Computed values

With DFT-r2SCAN, we obtain for Ga4Al2P5As (Pmm2) (pressure: 3 GPa) a calculated Eg^dir of 1.830 eV.
Calculations on ordered W0.5Mo0.5O3 (P21/m) (+1.5% equibiaxial strain in (001)) with HSE06@PBE yield a calculated Eg^dir of 3.848 eV.
Calculations on GeSi2N4 (Pm) with DFT-PBE yield a calculated Eg^dir of 3.802 eV.
Calculations on ordered ZnSe0.5S0.5 (P3m1) (uniaxial strain ∥ [11-20]: +1%) with DFT-HSE06 yield a calculated Eg^dir of 2.677 eV.
Calculations on Cd2ZnTe3 (P3m1) (17% unlike-species pairs, P3m1 ordering) with DFT-r2SCAN yield a calculated Eg^dir of 1.120 eV.
Calculations on CuBO2 (P21/c) with DFT-HSE06 yield a calculated Eg^dir of 3.156 eV.
As measured, MgZn2O3 (alloy, P63mc) has a band gap of 3.99 eV (film, optical transmission). With rSCAN, we obtain for MgZn2O3 (P-3m1) a calculated Eg^dir of 2.604 eV.
Experiment gives MgZnO2 (alloy, P63mc) a band gap of 4.5 eV (film). With DFT-PBEsol, we obtain for MgZnO2 (R3m) a calculated Eg^dir of 1.599 eV.
With DFT-PBEsol, we obtain for a two-dimensional structure of ordered Bi2Te1.5Se1.5 a calculated Eg^dir of 1.197 eV.
Calculations on a two-dimensional structure of BiSbTe3 with GLLB-SC yield a calculated Eg^dir of 1.637 eV.
In the lab, unstrained CuBr (cubic, F-43m) shows a band gap of 2.94 eV (293 K). With optB86b-vdW, we obtain for γ-CuBr (F-43m) (+1% uniaxial strain along [111]) a calculated Eg^dir of 0.450 eV.
Experiment gives unstrained GaS (P63/mmc) a smallest direct gap of 3.05 eV. With LAK, we obtain for beta-gallium(II) sulfide (P63/mmc) (keeping the GaSe lattice) a calculated Eg^dir of 1.761 eV.
With DFT-PBEsol, we obtain for OsTeSe (Pmn21) a calculated Eg^dir of 0.995 eV.
With GLLB-SC, we obtain for Ca2PCl (P3m1) a calculated Eg^dir of 4.048 eV.
Calculations on a two-dimensional structure of WSSe with PBE0@PBE yield a calculated Eg^dir of 3.070 eV.
With B3LYP+D3(BJ), we obtain for HfGeTi2O8 (Pmm2) a calculated Eg^dir of 4.361 eV.
With DFT-r2SCAN, we obtain for ordered Hf0.5Ti0.5O2 (P21) (uniaxial strain ∥ [001]: +3%, transverse dimensions constant) a calculated Eg^dir of 3.028 eV.
Calculations on SnSi5Ge6 (C2) (uniaxial strain ∥ [010]: +1%) with DFT-PBEsol yield a calculated Eg^dir of 0.434 eV.
With DFT-PBEsol, we obtain for SnZrO3 (R3m) (-0.5% equibiaxial strain in (0001)) a calculated Eg^dir of 2.674 eV.
Calculations on YSc3Al2N6 (C2) (-2% equibiaxial strain in (001)) with HSEsol yield a calculated Eg^dir of 2.428 eV.
Calculations on Cu2InGaO4 (P-3m1) with optB88-vdW yield a calculated Eg^dir of 1.197 eV.
With PBE0@PBE, we obtain for In2GaAlP4 (I-4) (+2% (100) biaxial strain, out-of-plane dimension fixed) a calculated Eg^dir of 2.591 eV.
Calculations on LaH2F (P6/mmm) (+2% uniaxial strain along [11-20], other dimensions held) with HSE06@PBE yield a calculated Eg^dir of 3.163 eV.
With HSE06@PBE, we obtain for YGaN2 (P-4m2) (uniaxial strain ∥ [001]: +1.5%, transverse dimensions constant) a calculated Eg^dir of 2.722 eV.
In experiments on unstrained InS (orthorhombic, Pnnm), the smallest direct gap is 2.58 eV (single crystal, 10 K, optical absorption). With HSE06@PBE, we obtain for orthorhombic indium monosulfide (shear strain of +3% between the [100] and [001] directions) a calculated Eg^dir of 2.276 eV.
Calculations on a two-dimensional structure of ordered W0.5Mo0.5Te2 with PBE+SOC yield a calculated Eg^dir of 0.852 eV.
With DFT-HSE06, we obtain for Ca4GeN4 (P21/c) (+3% equibiaxial strain in (010)) a calculated Eg^dir of 2.340 eV.
In the lab, Ta2O5 (Amm2) shows a band gap of 4.0 eV (powder, diffuse reflectance). With HSE06@PBE, we obtain for tantala (Ta2O5) (Pmmn) a calculated Eg^dir of 4.546 eV.
With HSE06@PBE, we obtain for CsSnClI2 (P4/mmm) a calculated Eg^dir of 0.827 eV.
Calculations on BaSrHfPbO6 (F-43m) with GW (G₀W₀@PBE) yield a calculated Eg^dir of 3.512 eV.
Calculations on InGa3Se3S (P3m1) (pressure: 4 GPa) with HSE06@PBE yield a calculated Eg^dir of 1.536 eV.
With DFT (LDA), we obtain for a two-dimensional structure of BiSbS3 (uniaxial strain of +0.75% in the sheet plane, transverse to the shortest primitive vector) a calculated Eg^dir of 1.152 eV.